Computed values

compound	symmetry	experiment	theory	RPA equilibrium volume [A^3/atom]
SrIr₂Si₂	I4/mmm, no. 139	-	the RPA on the volume (on r²SCAN's orbitals)	17.67
β1-NiZn	P4/mmm, no. 123	volume 12.19 Å³/atom (diffraction)	the RPA on the volume (on r²SCAN's orbitals)	11.92
Fe₃Al₂Si₃	P1̄, no. 2	volume 12.54 Å³/atom (293 K, diffraction)	the RPA on the volume (on r²SCAN's orbitals)	12.39